DFT results

- Hf2TiS5Se (P3m1), on the lattice of Hf2SnS5Se: N12-SX strong optical absorption onset E_onset at 10 μm⁻¹ 2.209 eV, 589 nm reflectivity 30.50 %, refractive index at 589 nm 3.421, optical extinction coefficient at a wavelength of 589 nm 0.380, refractive index at 193 nm 2.285, optical extinction coefficient at a wavelength of 193 nm 1.521
- Zn5HgS6 (P1): DFT-r2SCAN strong optical absorption onset E_onset at 10 μm⁻¹ 2.925 eV, 589 nm reflectivity 25.94 %, refractive index at 589 nm 3.074, optical extinction coefficient at a wavelength of 589 nm 0.077, refractive index at 193 nm 2.139, optical extinction coefficient at a wavelength of 193 nm 2.059
- Sr2CaCl6 (C2/m): DFT-HSE06 strong optical absorption onset E_onset at 10 μm⁻¹ 7.214 eV, 589 nm reflectivity 6.890 %, refractive index at 589 nm 1.712, optical extinction coefficient at a wavelength of 589 nm 0.000, refractive index at 193 nm 2.064, optical extinction coefficient at a wavelength of 193 nm 0.016
- MgLiCuSnSTe3 (P1): GW (G0W0@r2SCAN) strong optical absorption onset E_onset at 10 μm⁻¹ 1.938 eV, 589 nm reflectivity 30.15 %, refractive index at 589 nm 3.213, optical extinction coefficient at a wavelength of 589 nm 0.807, refractive index at 193 nm 2.223, optical extinction coefficient at a wavelength of 193 nm 2.085
- Ga2SeSTe (Cc): DFT-PBEsol strong optical absorption onset E_onset at 10 μm⁻¹ 2.310 eV, 589 nm reflectivity 30.92 %, refractive index at 589 nm 3.490, optical extinction coefficient at a wavelength of 589 nm 0.220, refractive index at 193 nm 1.810, optical extinction coefficient at a wavelength of 193 nm 2.065
- Pb2SnZnSe4 (Pm), on the lattice of Pb2SnZnS4: r2SCANh strong optical absorption onset E_onset at 10 μm⁻¹ 2.402 eV, 589 nm reflectivity 32.75 %, refractive index at 589 nm 3.657, optical extinction coefficient at a wavelength of 589 nm 0.248, refractive index at 193 nm 1.491, optical extinction coefficient at a wavelength of 193 nm 2.225
- CaBF5 (Pmn2_1): DFT-PBEsol strong optical absorption onset E_onset at 10 μm⁻¹ 8.307 eV, 589 nm reflectivity 3.997 %, refractive index at 589 nm 1.500, optical extinction coefficient at a wavelength of 589 nm 0.000, refractive index at 193 nm 1.631, optical extinction coefficient at a wavelength of 193 nm 0.000
- KRbCu2C4 (P4/mmm): M08-HX strong optical absorption onset E_onset at 10 μm⁻¹ 5.254 eV, 589 nm reflectivity 7.259 %, refractive index at 589 nm 1.738, optical extinction coefficient at a wavelength of 589 nm 0.000, refractive index at 193 nm 1.888, optical extinction coefficient at a wavelength of 193 nm 0.891
- SrAl2O4 (P21): revM11 strong optical absorption onset E_onset at 10 μm⁻¹ 12.37 eV, 589 nm reflectivity 3.542 %, refractive index at 589 nm 1.464, optical extinction coefficient at a wavelength of 589 nm 0.000, refractive index at 193 nm 1.511, optical extinction coefficient at a wavelength of 193 nm 0.000; vs experiment: refractive index 1.649 (at 589 nm, least principal value)
- ZrSeTe (I2_12_12_1): DFT-HSE06 strong optical absorption onset E_onset at 10 μm⁻¹ 2.342 eV, 589 nm reflectivity 26.19 %, refractive index at 589 nm 3.092, optical extinction coefficient at a wavelength of 589 nm 0.115, refractive index at 193 nm 1.427, optical extinction coefficient at a wavelength of 193 nm 1.297
- Bi2Ge2O7 (C2/m): MN15 strong optical absorption onset E_onset at 10 μm⁻¹ 6.145 eV, 589 nm reflectivity 9.954 %, refractive index at 589 nm 1.922, optical extinction coefficient at a wavelength of 589 nm 0.000, refractive index at 193 nm 2.584, optical extinction coefficient at a wavelength of 193 nm 0.248
- scheelite-type hafnium germanate, +1.2% biaxial strain in the (110) plane: DFT-HSE06 strong optical absorption onset E_onset at 10 μm⁻¹ 6.461 eV, 589 nm reflectivity 11.04 %, refractive index at 589 nm 1.995, optical extinction coefficient at a wavelength of 589 nm 0.000, refractive index at 193 nm 2.594, optical extinction coefficient at a wavelength of 193 nm 0.119
- SnO (Pca21), +1.5% uniaxial strain along [100]: r2SCAN+rVV10 strong optical absorption onset E_onset at 10 μm⁻¹ 2.942 eV, 589 nm reflectivity 23.51 %, refractive index at 589 nm 2.883, optical extinction coefficient at a wavelength of 589 nm 0.008, refractive index at 193 nm 1.539, optical extinction coefficient at a wavelength of 193 nm 1.240; vs experiment: unstrained SnO (P4/nmm): refractive index 2.78 (at 589 nm)
- Cd3HgSe2Te2 (Amm2): DFT-r2SCAN strong optical absorption onset E_onset at 10 μm⁻¹ 2.030 eV, 589 nm reflectivity 27.44 %, refractive index at 589 nm 3.101, optical extinction coefficient at a wavelength of 589 nm 0.526, refractive index at 193 nm 2.062, optical extinction coefficient at a wavelength of 193 nm 1.806
- Sb4S2Se3Te (Pm), on the lattice of In4S2Se3Te: r2SCAN+D3(BJ) strong optical absorption onset E_onset at 10 μm⁻¹ 1.229 eV, 589 nm reflectivity 56.71 %, refractive index at 589 nm 5.319, optical extinction coefficient at a wavelength of 589 nm 3.037, refractive index at 193 nm 0.972, optical extinction coefficient at a wavelength of 193 nm 1.827
- RbKCdO2 (I4mm), -3% biaxial strain in the (001) plane: DFT-HSE06 strong optical absorption onset E_onset at 10 μm⁻¹ 4.189 eV, 589 nm reflectivity 8.213 %, refractive index at 589 nm 1.803, optical extinction coefficient at a wavelength of 589 nm 0.000, refractive index at 193 nm 1.729, optical extinction coefficient at a wavelength of 193 nm 0.831
- TaVP2O10 (P4mm): DFT-PBEsol strong optical absorption onset E_onset at 10 μm⁻¹ 2.189 eV, 589 nm reflectivity 21.00 %, refractive index at 589 nm 2.612, optical extinction coefficient at a wavelength of 589 nm 0.421, refractive index at 193 nm 1.534, optical extinction coefficient at a wavelength of 193 nm 1.107
- HfSn3S6Se2 (P3m1): r2SCAN0 strong optical absorption onset E_onset at 10 μm⁻¹ 3.634 eV, 589 nm reflectivity 21.43 %, refractive index at 589 nm 2.724, optical extinction coefficient at a wavelength of 589 nm 0.000, refractive index at 193 nm 2.820, optical extinction coefficient at a wavelength of 193 nm 1.448
- BeO (P42/mnm), +3% biaxial strain in the (100) plane, other dimensions held: DFT-HSE06 strong optical absorption onset E_onset at 10 μm⁻¹ 9.290 eV, 589 nm reflectivity 5.729 %, refractive index at 589 nm 1.629, optical extinction coefficient at a wavelength of 589 nm 0.000, refractive index at 193 nm 1.735, optical extinction coefficient at a wavelength of 193 nm 0.000; vs experiment: unstrained BeO (hexagonal, P63mc): refractive index 1.719 (293 K)
- triclinic double perovskite strontium magnesium molybdate: DFT-r2SCAN strong optical absorption onset E_onset at 10 μm⁻¹ 3.205 eV, 589 nm reflectivity 17.80 %, refractive index at 589 nm 2.460, optical extinction coefficient at a wavelength of 589 nm 0.000, refractive index at 193 nm 1.639, optical extinction coefficient at a wavelength of 193 nm 0.071
- CaSn2S3 (P-3m1), at 1.5 GPa: DFT (LDA) strong optical absorption onset E_onset at 10 μm⁻¹ 1.800 eV, 589 nm reflectivity 42.02 %, refractive index at 589 nm 4.529, optical extinction coefficient at a wavelength of 589 nm 0.821, refractive index at 193 nm 1.040, optical extinction coefficient at a wavelength of 193 nm 1.892
- SrMgO4 (C2): RS-DDH strong optical absorption onset E_onset at 10 μm⁻¹ 6.644 eV, 589 nm reflectivity 6.470 %, refractive index at 589 nm 1.682, optical extinction coefficient at a wavelength of 589 nm 0.000, refractive index at 193 nm 2.043, optical extinction coefficient at a wavelength of 193 nm 0.004
- chalcopyrite silver aluminum selenide (I-42d), +1% uniaxial strain along [001]: DFT-PBEsol strong optical absorption onset E_onset at 10 μm⁻¹ 2.650 eV, 589 nm reflectivity 26.25 %, refractive index at 589 nm 3.084, optical extinction coefficient at a wavelength of 589 nm 0.221, refractive index at 193 nm 2.024, optical extinction coefficient at a wavelength of 193 nm 2.078; vs experiment: unstrained AgAlSe2 (chalcopyrite, I-42d): refractive index 2.47
- Ba3ZnSe4 (R-3c), -0.8% uniaxial strain along [0001]: DFT-PBEsol strong optical absorption onset E_onset at 10 μm⁻¹ 2.571 eV, 589 nm reflectivity 23.86 %, refractive index at 589 nm 2.909, optical extinction coefficient at a wavelength of 589 nm 0.052, refractive index at 193 nm 1.568, optical extinction coefficient at a wavelength of 193 nm 2.181
- Rb3CoH6 (Fm-3m), +2.4% biaxial strain in the (111) plane: TASK strong optical absorption onset E_onset at 10 μm⁻¹ 5.265 eV, 589 nm reflectivity 7.107 %, refractive index at 589 nm 1.727, optical extinction coefficient at a wavelength of 589 nm 0.000, refractive index at 193 nm 0.920, optical extinction coefficient at a wavelength of 193 nm 1.600
- Ca2SnO4 (calcium orthostannate) (Fddd), on the lattice of Sr2SnO4: DFT-r2SCAN strong optical absorption onset E_onset at 10 μm⁻¹ 3.761 eV, 589 nm reflectivity 9.969 %, refractive index at 589 nm 1.923, optical extinction coefficient at a wavelength of 589 nm 0.000, refractive index at 193 nm 2.108, optical extinction coefficient at a wavelength of 193 nm 0.584
- Pb3Cl2Br4 (P-3m1): TASK strong optical absorption onset E_onset at 10 μm⁻¹ 5.149 eV, 589 nm reflectivity 11.46 %, refractive index at 589 nm 2.024, optical extinction coefficient at a wavelength of 589 nm 0.000, refractive index at 193 nm 2.796, optical extinction coefficient at a wavelength of 193 nm 1.561
- AgH4WNSe4 (I-4): rev-vdW-DF2 strong optical absorption onset E_onset at 10 μm⁻¹ 1.481 eV, 589 nm reflectivity 27.27 %, refractive index at 589 nm 2.702, optical extinction coefficient at a wavelength of 589 nm 1.075, refractive index at 193 nm 1.886, optical extinction coefficient at a wavelength of 193 nm 1.316
- SrHfSb2O8 (P-3), on the lattice of SrHfP2O8: DFT-r2SCAN strong optical absorption onset E_onset at 10 μm⁻¹ 3.854 eV, 589 nm reflectivity 11.98 %, refractive index at 589 nm 2.058, optical extinction coefficient at a wavelength of 589 nm 0.000, refractive index at 193 nm 2.037, optical extinction coefficient at a wavelength of 193 nm 0.363
- SnSi5N8 (Pm): DFT-PBEsol strong optical absorption onset E_onset at 10 μm⁻¹ 4.261 eV, 589 nm reflectivity 14.95 %, refractive index at 589 nm 2.261, optical extinction coefficient at a wavelength of 589 nm 0.000, refractive index at 193 nm 2.761, optical extinction coefficient at a wavelength of 193 nm 0.758
- LiTiPtGa (F-43m): TM strong optical absorption onset E_onset at 10 μm⁻¹ 1.633 eV, 589 nm reflectivity 65.75 %, refractive index at 589 nm 5.128, optical extinction coefficient at a wavelength of 589 nm 4.726, refractive index at 193 nm 1.061, optical extinction coefficient at a wavelength of 193 nm 2.601
- N (nitrogen) (Pa-3): mTASK strong optical absorption onset E_onset at 10 μm⁻¹ 10.27 eV, 589 nm reflectivity 2.094 %, refractive index at 589 nm 1.338, optical extinction coefficient at a wavelength of 589 nm 0.000, refractive index at 193 nm 1.414, optical extinction coefficient at a wavelength of 193 nm 0.000; vs experiment: N2 (Pa-3): refractive index 1.252 (film, at 670 nm, 19 K, two-angle laser interferometry)